intermetallic WMo₃Ir₂Pt₂ [No. 25] (+1.2% [010] uniaxial strain) was studied in PET-OMAD-S (machine-learned potential), where its volume equals 14.8 Å³ per atom.
Within GGA-PBE, Li₁₆Sb₂N₈O [No. 148] (at 6 gigapascals) is found to have a volume of 9.2 Å³ per atom.
fcc Ti was studied in MACE-MPA-0 (machine-learned potential), where its volume equals 17.4 Å³ per atom. As measured, Ti (P63/mmc) has a volume of 17.64 Å³/atom (diffraction).
Within GGA-PBEsol, the titanium bismuth lanthanum oxide TiBiLa₂O₆ [No. 146] is found to have a volume of 15.7 Å³ per atom.
Within r²SCAN+D3(BJ), LiWO3 [R-3c] is found to have a volume of 10.3 Å³ per atom.
the zirconium tungsten oxide ZrWO₅ [No. 6] (biaxially strained by +2% in the (001) plane) was studied in PET-MAD-S 1.6 (machine-learned potential), where its volume equals 14.0 Å³ per atom.
Within GGA-PBEsol, Cu₄CdZnSn₂S₈ [No. 111] is found to have a volume of 20.1 Å³ per atom.
the mercury zinc arsenide HgZn₄As₃ [No. 123] was studied in PET-OMAD-S (machine-learned potential), where its volume equals 19.6 Å³ per atom.
Within TPSS, AlBN₂ [No. 160] (biaxially strained by -1% in the (0001) plane) is found to have a volume of 8.2 Å³ per atom.
the cesium nickel chromium fluoride Cs₂Ni₃CrF₁₂ [No. 166] was studied in PBE+U, where its volume equals 15.6 Å³ per atom.
NbSnS2 [P63/mmc] (at 4.5 GPa) was studied in PET-OMAD-S (machine-learned potential), where its volume equals 19.3 Å³ per atom. Experiment gives NbSnS2 (P63/mmc) at ambient pressure a volume of 20.78 Å³/atom (diffraction).
Within SevenNet-l3i5 (machine-learned potential), Ga5AlN5P [Cm] is found to have a volume of 12.8 Å³ per atom.
the sodium magnesium phosphide NaMgP [No. 186] (biaxially strained by +0.75% in the (0001) plane) was studied in DFT-LDA, where its volume equals 23.8 Å³ per atom.
Within Tersoff (force field), SC16 GaAs is found to have a volume of 20.9 Å³ per atom. When GaAs (F-43m) is measured, the volume is 22.59 Å³/atom (diffraction).
CdIn₂SiO₆ [No. 123] was studied in MACE-MPA-0 (machine-learned potential), where its volume equals 12.3 Å³ per atom.
ordered Hf₀.₅Ti₀.₅O₂ [No. 119] (biaxially strained by +0.75% in the (001) plane) was studied in GGA-PBE, where its volume equals 13.0 Å³ per atom.
intermetallic Al₁₂PbSn [No. 123] (at 6 gigapascals) was studied in GGA-PBE, where its volume equals 29.4 Å³ per atom.
Within GGA-PBEsol, the hafnium niobium nitride HfNb₄N₅ [No. 71] (at 5 gigapascals) is found to have a volume of 10.5 Å³ per atom.
Within GGA-PBEsol, the manganese zinc selenide MnZnSe₂ [No. 12] (biaxially strained by +2% in the (001) plane) is found to have a volume of 19.0 Å³ per atom.
the cadmium zinc scandium oxide CdZnSc₄O₈ [No. 216] was studied in GGA-PBEsol, where its volume equals 12.4 Å³ per atom.
Within GFN1-xTB (tight binding), the cobalt nickel silicide Co₃NiSi₈ [No. 12] (biaxially strained by +1% in the (001) plane) is found to have a volume of 14.0 Å³ per atom.
Within r2SCAN meta-GGA, intermetallic TiCu [No. 187] is found to have a volume of 14.2 Å³ per atom. As measured, TiCu (P4/mmm) has a volume of 14.08 Å³/atom (diffraction).
cubic Rb₃Bi (+0.75% [111] uniaxial strain) was studied in PET-OMat-S (machine-learned potential), where its volume equals 48.0 Å³ per atom.
Within r2SCAN meta-GGA, Sr2RuSnO6 [P4/mmm] (at 5 GPa) is found to have a volume of 12.5 Å³ per atom.
the yttrium nitride YN [No. 194] (starting model isostructural with NiAs) was studied in GGA-PBEsol, where its volume equals 14.6 Å³ per atom. Experiment gives YN (Fm-3m) a volume of 14.65 Å³/atom (diffraction).
Within GGA-PBE, the strontium lead fluoride SrPbF₄ [No. 166] (biaxially strained by -2% in the (0001) plane) is found to have a volume of 17.1 Å³ per atom.
Li8SnO6 [R-3] was studied in GGA-PBEsol, where its volume equals 8.8 Å³ per atom. Measurements on it find a volume of 8.77 Å³/atom (diffraction).
ordered AlP₀.₇₅As₀.₂₅ [No. 8] (-1.2% [010] uniaxial strain) was studied in GFN1-xTB (tight binding), where its volume equals 21.3 Å³ per atom.
AlB₅N₄P₂ [No. 8] was studied in rev-vdW-DF2, where its volume equals 12.6 Å³ per atom.
Within GGA-PBE, Si2CGe [P3m1] (+1% biaxial strain in the (10-10) plane) is found to have a volume of 15.7 Å³ per atom.
Within PET-MAD-S 1.6 (machine-learned potential), Ag3Cu3Sn2 [Pm] (-1% uniaxial strain along [001]) is found to have a volume of 16.5 Å³ per atom.
HfSn₃S₇Se [No. 6] (-1% [100] uniaxial strain) was studied in PBE+D3(BJ), where its volume equals 22.7 Å³ per atom.